trigonal Ga2InAsSb2(11-20) surface [P3m1, #156], thickness t = 6.6 Å by BLYP (remark: doubtful: it includes the strain energy of another functional's geometry) => surface energy γ 0.26 J/m²
cubic Ag8SO3 [F-43m, #216] by SevenNet-l3i5+D3(BJ) (machine-learned potential) (remark: doubtful: the cell and its end members may not have kept one structure) => E_mix (ref. Ag2O and Ag2S, both Pn-3m) 57.05 meV per atom
orthorhombic CoCuSi2 (cobalt copper silicide) [Pmn21, #31], (010)-oriented surface, thickness t = 10.3 Å by PBE => electronic DOS in a window of about ±0.2 eV centered on the Fermi energy 0.429 states/eV per atom
rhombohedral NiClI [R3m, #160], sheet, 1-layer slab by optB88-vdW => cleavage energy 0.40 J/m²
tetragonal MgPbO2 (magnesium lead oxide) [P4mm, #99] by LDA (remark: doubtful: it includes the strain energy of another functional's geometry) => ΔEf -1.92 eV/atom
orthorhombic WIrO4 (tungsten iridium oxide) [Cmmm, #65], (010)-oriented surface, thickness t = 13.3 Å by PBE (remark: doubtful: it includes the strain energy of another functional's geometry) => surface energy γ 0.97 J/m²
trigonal Al7InN8 (aluminum indium nitride) [P3m1, #156] by LDA (remark: doubtful: it includes the strain energy of another functional's geometry) => E_mix (ref. InN and AlN, both P63mc) 35.14 meV per atom
monoclinic Sn3S2Se4 [Cm, #8] by PET-OMat-S+D3(BJ) (machine-learned potential) => ΔEf -0.43 eV/atom
cubic tellurium [Pm-3m, #221] by WC => volume 31.2 A^3/atom [experiment: Te (P3121): volume = 33.99 Å³/atom (diffraction)]
orthorhombic SrNiO2 (strontium nickel oxide) [Cmcm, #63], (001)-oriented surface, thickness t = 5.6 Å by LDA => work function 3.19 eV
orthorhombic SnSi5 (tin silicide) [Imm2, #44], (010)-oriented surface, d_slab = 11.9 Å, hydrogen termination by LAK => VBM depth below vacuum 4.51 eV
orthorhombic V-Pd-Ni compound VPdNi(110) surface [Imm2, #44], thickness t = 6.5 Å by PBE => electronic DOS in a window of about ±0.2 eV centered on the Fermi energy 1.024 states/eV per atom
1T-stannic sulfide by PET-MAD-S 1.6+D3(BJ) (machine-learned potential) => volume 22.9 A^3/atom
trigonal Mg7CdS6Te2 [P3m1, #156], Au_Mg defect (site 3 of 7), 14.3% Au-doped by PBEsol (remark: doubtful) => cell spin magnetic moment 0.086 μ_B, largest local spin magnetic moment μ_spin 0.028 μ_B
trigonal Ga2NP [P3m1, #156], V_Ga^{0} defect (site 4 of 6), 36 atoms per supercell, pure elements as reference by r2SCAN (remark: doubtful: it includes the strain energy of another functional's geometry) => energy of formation 3.46 eV
hexagonal Co-Cu compound CoCu(11-20) surface [P-6m2, #187], thickness t = 7.5 Å by PBE => electronic DOS in a window of about ±0.2 eV centered on the Fermi energy 1.072 states/eV per atom, spin polarization ratio near the Fermi energy -67.13 %, largest local spin magnetic moment μ_spin 1.872 μ_B
TlBi [F-43m] by PBE => cell parameter a 6.992 Å, density ρ 8.033 g cm⁻³, avg. NN distance rNN 3.028 Å, minimum distance between any two atoms 3.028 Å
Ge4Si [Cm], Ga substituting for Ge (site 1 of 8), 1 in 24 by PBEsol (remark: doubtful: it includes the strain energy of another functional's geometry) => substitution energy E_sub 0.18 eV
cubic K2TaNbO6 (potassium tantalum niobium oxide) [Fm-3m, #225], Ru_Ta defect, substituted fraction x = 1/4 by PBE0@PBE (remark: doubtful) => calculated max. energy gap near EF 2.684 eV [experiment: undoped KTa0.5Nb0.5O3 (alloy): band gap = 3.6 eV]
wurtzite-derived zinc silicon nitride(010) surface, thickness t = 6.2 Å by PBEsol => avg. NN distance rNN 1.755 Å, distance between the top and bottom atomic planes of the slab 5.139 Å, minimum distance between any two atoms 1.654 Å
monoclinic Sn2Pb3S3Se2 [Cm, #8], V_Pb^{0} defect (site 2 of 3), 30 atoms per supercell, pure elements as reference by r2SCAN (remark: doubtful: it includes the strain energy of another functional's geometry) => energy of formation 1.52 eV
anti-CdI2-type dititanium monoxide(10-10) surface, thickness t = 12.8 Å by PBE => electronic DOS in a window of about ±0.2 eV centered on the Fermi energy 1.034 states/eV per atom
monoclinic AlGa2PAs2(010) surface [Cm, #8], thickness t = 4.0 Å by SCAN => calculated minimum direct energy gap 2.243 eV
trigonal Cd2SeTe [P3m1, #156] by PBEsol => volume 31.2 A^3/atom